PBEsol+D3(BJ) run on ordered In0.875Ga0.125As in #25, selenium substitutional on arsenic (Se_{As}) (site 5 of 6), 1 in 16 (remark: doubtful: it includes the strain energy of another functional's geometry) finished: substitution energy = 0.00 eV
DFT-PBEsol run on Si4H, ultrathin sheet finished: ionization potential = 4.73 eV
PET-OMAD-S (machine-learned potential) run on TiSb2 in I4/mcm, (101) surface, 8.7 Å film finished: surface energy per unit area = 0.99 J m-2
rev-vdW-DF2 run on GeSiO4 in Cmmm, (010) surface, 12.4 Å film (remark: doubtful: it includes the strain energy of another functional's geometry) finished: surface energy per unit area = 1.29 J m-2
PET-OMat-S (machine-learned potential) run on Ga2In2AlP3As2 in #8 finished: incompressibility = 63 GPa
DFT-PBEsol run on LuRbS2 in #166, neutral rubidium self-interstitial (Rb_{i}), 28-atom cell finished: calculated maximum bandgap in the neighbourhood of the Fermi energy = 2.227 eV, calculated gap between the highest occupied and lowest unoccupied levels = 0.000 eV; vs measured: LuRbS2 (R-3m): band gap = 4.0 eV (doped, band edge in photoluminescence excitation)
DFT-PBEsol run on AlP in I-4m2, neutral P vacancy, under -2% of biaxial strain in the (001) plane, 32-atom cell finished: total magnetization of the cell = 0.926 μB, maximum atom-resolved spin moment = 0.044 μB
DFT (LDA) run on CoIn2Na3O6 in #12 (remark: doubtful) finished: effective mass of electrons = 3.65 m_0
PET-OMat-S (machine-learned potential) run on AlGaIn2As4 in #160, neutral arsenic-on-indium antisite (As_{In}) (site 1 of 2), 32-atom cell, from the pure elements finished: E_form = 1.33 eV
HSE06@PBE run on BeLiAs in #129, (1 0 0) slab, 7.5 Å film finished: ionization potential = 4.45 eV
PET-OMAD-S (machine-learned potential) run on VGaS4 in #63, (1 1 0) slab, 11.3 Å film finished: surface energy per unit area = 0.80 J m-2
revPBE+D3(BJ) run on Si3Ge3N8 in Pm, Al substituting for Ge (site 3 of 3), 16.7% Al (remark: doubtful: the moment doesn't fit the electron count, so bands are partly filled on this k-mesh) finished: total magnetization of the cell = 0.779 μB, maximum atom-resolved spin moment = 0.064 μB
PET-OMAD-S+D3(BJ) (machine-learned potential) run on CaTa2O6 in P42/mnm, (100) surface, 9.8 Å film finished: surface energy per unit area = 1.28 J m-2
EAM (force field) run on AlAg in #10, (1 0 0) slab, 13.5 Å film finished: surface energy per unit area = 1.11 J m-2
DFT-PBE run on WPdSi in Fmm2 finished: atomic volume = 14.5 Å3/atom
MACE-MPA-0 (machine-learned potential) run on InAg4Y in #216, neutral silver-on-yttrium antisite (Ag_{Y}), 24-atom cell, from the pure elements finished: E_form = 1.91 eV